First-principles data

We ran TPSS on CsAuTe2Se (space group C2/c) and found that its hole conductivity effective mass (directional harmonic mean) is 0.859 m_e.

When the (10-10) surface plane of Au2 Ga1 Mg3 Y3 (space group P-62m) (19.7 Å film) is calculated with MS-PBEl (remark: doubtful), the DOS near EF (about ±0.2 eV) is 0.681 states/eV per atom.

We ran r²SCAN on ordered InCuHfSe2.5S0.5 (space group Pm) (remark: doubtful) and found that its me* is 0.78 m_e.

We ran HSE06 on Br3 Fe1 Tl1 (space group Pnma) and found that its cell volume per atom is 29.3 A^3/atom.

We ran WC on the point defect V_Bi^{0} in Ag1 Bi1 O1 Se1 (space group P4/nmm) (32-atom cell) and found that its calculated max. energy gap near EF is 0.402 eV and its calculated ε(lowest unoccupied) − ε(highest occupied) is 0.000 eV. Experiment gives undoped Ag1 Bi1 O1 Se1 (P4/nmm) a band gap of 0.96 eV (powder, optical characterization).

When YNb2Al4 (space group I4/mmm) is calculated with r²SCAN, the DOS near EF (about ±0.4 eV) is 0.552 states/eV per atom.

We ran MACE-MPA-0 (machine-learned potential) on Cu1 Mg3 Sc4 (space group P4/mmm) and found that its C44 is 50.15 GPa, its Poisson's ratio (Hill) is 0.300, its polycrystalline longitudinal elastic wave velocity vl is 5.305 km/s, its speed of sound (shear waves, polycrystal) is 2.833 km/s and its θD from the mean sound velocity is 336.2 K.

When Zr2Se3Te (space group Cc) is calculated with r2SCAN+D3(BJ), the cell volume per atom is 27.9 A^3/atom.

We ran HSE06 on Ge1 Ni3 Se4 (space group I-42m) (remark: doubtful: it includes the strain energy of another functional's geometry) and found that its formation energy per atom is -0.17 eV per atom.

When AlB2P2Sb (space group P3m1) is calculated with HSE06, the arithmetic mean of the Voigt and Reuss shear moduli is 82.51 GPa, the Young's modulus E in the Hill approximation is 198.6 GPa, the C11 is 222.9 GPa, the C12 is 50.92 GPa, the C13 is 46.43 GPa and the C33 is 273.6 GPa.

When ordered HfTa0.5Nb1.5N3 (space group P3m1) is calculated with r²SCAN, the lattice parameter along the a axis is 3.018 Å and the unit cell dimension c is 16.64 Å.

When the point defect Pt_Ni in Co4 Fe1 Ni4 (space group I4/mmm) (1 in 12) is calculated with PBEsol+DMFT, the max. long-lived d moment (PM state) is 2.328 μ_B and the highest instantaneous on-site magnetic moment of the d electrons is 2.655 μ_B.

When the (110) surface plane of Ag2 O2 Pd1 (space group C2/m) (11.3 Å film) is calculated with GGA-PBEsol, the electron affinity χ is 5.58 eV.

We ran r²SCAN on the (001) surface plane of Cu1 Ge1 Zr1 (space group Pnma) (11.0 Å film) and found that its DOS near EF (about ±0.2 eV) is 0.604 states/eV per atom.

When Al1 In2 Pd1 Pt2 Zr3 (space group Amm2) is calculated with LDA, the DOS near EF (about ±0.4 eV) is 0.437 states/eV per atom.

We ran WC on the (010) surface plane of Pd5 Rh1 (space group Cmmm) (17.4 Å film) and found that its DOS near EF (about ±0.2 eV) is 2.090 states/eV per atom.

We ran HSE06 on the point defect Nb_Hf in Ag2 Hf1 Rb2 S4 (space group C222) (1 in 4) and found that its lattice parameter along the a axis is 6.136 Å, its lattice parameter b is 13.62 Å, its unit cell dimension c is 6.103 Å, its ⟨d⟩ from the doped site to its 4 NNs is 2.356 Å and its ΔV_atom/V_atom is -0.333 %.

When ordered In0.25Ga0.75S (space group R3m) is calculated with LDA, the calculated max. energy gap near EF is 1.008 eV and the calculated ε(lowest unoccupied) − ε(highest occupied) is 1.008 eV.

When the point defect H_i^{0} in Al8 Ca1 Ni4 (space group C2/m) (26-atom cell, from the pure elements) is calculated with r2SCAN+rVV10, the energy of formation is 0.17 eV.

We ran optB88-vdW on the point defect Li_Cu in Cu1 Si2 Zr1 (space group P4/nmm) (1 in 8) and found that its DOS near EF (about ±0.4 eV) is 0.378 states/eV per atom.

We ran GGA-PBEsol on the (100) surface plane of Ir2 Sn1 U2 (space group P4/mbm) (11.4 Å film) and found that its calculated VBM–CBM gap is 0.00 eV.

When an isolated sheet of Cr1 Se8 V3 (space group R-3m) (1 layer) is calculated with r²SCAN (remark: doubtful: it includes the strain energy of another functional's geometry), the formation energy per atom is -0.76 eV per atom.

We ran GGA-PBEsol on the (010) surface plane of Nb1 Ti5 (space group Amm2) (8.2 Å film) and found that its work function Φ is 3.45 eV.

We ran HSE06 on the point defect S_O (site 2 of 3) in O11 Sr1 Ta4 (space group P6322) (1 in 22) and found that its calculated max. energy gap near EF is 3.918 eV and its calculated ε(lowest unoccupied) − ε(highest occupied) is 3.918 eV.